* Al1 Cu1 Zr1 [Imma]: EAM (force field) volume 16.4 Å^3/atom
* Ag2 Cd1 Si1 Te4 [Aem2]: optPBE-vdW (remark: doubtful: it includes the strain energy of another functional's geometry) relative energy E_rel (reference: I-42m ordering) 59.48 meV/atom
* Fe2 In1 N1 [P63/mmc]: SevenNet-0 (machine-learned potential) lowest ω_opt(Γ) (< 0 if imaginary) -183.8 cm^-1
* In1 Sc1 Te2 [P-3m1]: SG4 near-Fermi-level density of states (DOS, window half-width ≈ 0.2 eV) 0.182 states/eV per atom, mean Fermi speed 5.775 10⁵ m/s
* Ga1 Mn3 Zr2 [R-3m], 5 GPa: optPBE-vdW near-Fermi-level density of states (DOS, window half-width ≈ 0.2 eV) 1.084 states/eV per atom
* MoAu8 [I4/mmm], on the lattice of MoIr8: HISS theoretical E_gap 0.00 eV
* magnesium sulfide [R3m]: r2SCAN meta-GGA volume 22.7 Å^3/atom; vs observed: MgS (Fm-3m): volume = 17.61 Å³/atom (diffraction)
* Al3 B3 N3 P2 Sb1 [P31m]: WC theoretical E_gap 0.55 eV
* Ce1 Cu2 Si2 [I4/mmm]: HSE06 hybrid DFT (remark: doubtful: the cells may be in different spin or electronic states, so their differences needn't come from the stated change) near-Fermi-level density of states (DOS, window half-width ≈ 0.2 eV) 0.600 states/eV per atom
* Te2 Tl1 [C2/m]: DFT (PBEsol) volume 32.6 Å^3/atom
* Li9 N1 O3 [Pm-3m]: HLE16 ⟨ε_∞⟩ 2.943, strong-absorption onset (α = 10 μm⁻¹) 5.145 eV, R(589 nm) 6.727 %, refractive index at 589 nm 1.700, optical extinction coefficient at a wavelength of 589 nm 0.000, refractive index at 193 nm 1.960
* B6 Nb1 Ta2 [R-3m]: r2SCAN meta-GGA enthalpy of formation -0.69 eV atom⁻¹
* Li1 Rh1 Sn1 Zr1 [F-43m]: MACE-MPA-0 (machine-learned potential) volume 16.7 Å^3/atom
* As2 Ga5 Sb3 [I-4m2], ε_[110] = +2.4%, uniaxial: HSE06 hybrid DFT lattice constant a 4.253 angstrom, c-axis lattice parameter 29.49 angstrom, crystallographic density D_x 5.381 g/cm^3, mean nearest-neighbour (NN) spacing 2.577 angstrom, shortest bond length from Ga to its first coordination sphere 2.518 angstrom, maximum first-shell Ga–neighbour separation r_max 2.636 angstrom
* Co3 Nb1 Pt1 Ta1 [R3m]: r2SCAN meta-GGA (remark: doubtful: the cells may be in different spin or electronic states, so their differences needn't come from the stated change) volume 13.4 Å^3/atom
* Hf4 N5 [C2/m]: r2SCAN meta-GGA (remark: doubtful) enthalpy of formation -1.90 eV atom⁻¹